- Cs2Cd2SPo2 (space group C2/m), +1% uniaxial strain along [001]: DFT-PBEsol softest optical mode frequency at q = 0 (negative if unstable) 30.04 cm^-1
- Gd₂AsN (space group P4/mmm, No. 123): DFT-HSE06 average volume per atom 20.8 Å^3/atom
- gamma-SrRh₂As₂, +2.4% [001] uniaxial strain: DFT-HSE06 (remark: without LO-TO splitting) highest Γ-point phonon frequency 260 cm^-1
- ZrHfGeS₆ (space group P3m1, No. 156): r2SCAN+rVV10 average electron effective mass 0.50 mₑ
- Ge₂STeSe₂ (space group Cm, No. 8), at the lattice parameters of Si₂STeSe₂: HSE06+D3(BJ) calculated bandgap 1.15 eV
- Pb₂SrHf₂O₇ (space group I4/mmm, No. 139): rev-vdW-DF2 (remark: doubtful: it includes the strain energy of another functional's geometry) formation enthalpy -2.84 eV atom⁻¹
- CaAg₂SiS₄ (space group I222, No. 23): DFT-PBEsol formation enthalpy -0.84 eV atom⁻¹
- InGa₂AlAsSb₃ (space group Cm, No. 8): DFT-r2SCAN average distance from Ga to its 4 nearest neighbors 2.633 Å, average distance from In to its 4 nearest neighbors 2.741 Å
- Sn₄SiGe₃ (space group Pmm2, No. 25), applied [001]–[100] shear of +6.75%: DFT-r2SCAN mean distance to the closest neighbouring atom 2.591 Å, distance from tin to the closest atom in its first coordination shell 2.646 Å, longest Sn bond length in the first coordination shell 2.817 Å
- InGaS₂ (space group Cm, No. 8): rev-vdW-DF2 directionally averaged hole effective mass (harmonic mean) 0.393 mₑ, isotropic shear modulus μ (Hill approximation) 21.41 GPa, Young's modulus E in the Hill approximation 52.79 GPa, Poisson's ratio νH in the Hill approximation 0.233
- NaLiAg₂HfS₄ (space group P4̄2m, No. 111): AM05 average electron effective mass 0.47 mₑ
- Mo₃P (space group Pm3̄n, No. 223), at the lattice parameters of V₃P: DFT-r2SCAN near-Fermi-level density of states (DOS, window half-width ≈ 0.2 eV) 0.445 states/eV per atom
- CaZn₂PBr₃ (space group Pm, No. 6): DFT-r2SCAN average volume per atom 27.8 Å^3/atom
- BaSrGeSe₄ (space group Pm, No. 6): DFT-r2SCAN formation enthalpy -1.54 eV atom⁻¹
- Ga5P3AsSb (space group R3m): MACE-MPA-0 (machine-learned potential) (remark: without LO-TO splitting) highest Γ-point phonon frequency 356 cm^-1
- ZnTe, (001) in-plane biaxial strain of -1.5%, no out-of-plane cell relaxation: DFT-HSE06 calculated direct gap Eg,dir 2.390 eV [measured: unstrained ZnTe (F-43m): band gap 2.39 eV (2 K)]